DFT results

## SbSe2 in C2/m
r2SCAN+D3(BJ) results
average volume per atom: 27.4 Å³ per atom

## NiPd2PtGe4 in Pm
WC results
DOS within ~0.2 eV of EF: 0.302 states/eV per atom

## MnK2Cl4Br2 in I4/mmm, -1.2% axial strain in the [001] direction
r2SCAN results
maximum local spin moment: 3.076 Bohr magnetons

## InSeS in C2/m
r2SCAN+D3(BJ) results
average volume per atom: 23.3 Å³ per atom

## In7Te in Fm-3m, +0.75% axial strain in the [110] direction
r2SCAN results
remark: doubtful: the k-mesh, or the interpolation on it, may be too coarse
DOS within ~0.2 eV of EF: 0.350 states/eV per atom
strain energy: 0.055 meV per atom
axial stress under uniaxial loading (tensile positive): 0.194 GPa

## magnesium pyrovanadate (Mg2V2O7) in P-1, +1% axial strain in the [010] direction
PBEsol results
remark: doubtful
harmonic mean of the directional hole effective masses: 2.497 m_e

## Ag3CrSe4 in P-43m
r2SCAN results
total magnetic moment per atom: 0.15 μB per atom

## MgK2Rb2P2 in R-3m
PBEsol results
harmonic mean of the directional hole effective masses: 2.097 m_e
G_VRH: 7.07 GPa
aggregate Young's modulus Y (VRH): 18.39 GPa
elastic stiffness c11: 27.03 GPa
elastic stiffness c12: 11.17 GPa

## MoFe in Pm-3m
RPA@PBEsol results
remark: doubtful: it includes the strain energy of another functional's geometry
formation energy from the elements: 0.21 eV per atom

## GaIn2Sc4N7 in I4mm
r2SCAN results
theoretical band gap: 0.61 eV

## MnAu5Ag2 in I4/mmm
mBEEF results
total magnetic moment per atom: 0.57 μB per atom

## C3S8 in P-1
rVV10 results
average volume per atom: 20.4 Å³ per atom
measured: volume 20.98 Å³/atom (diffraction)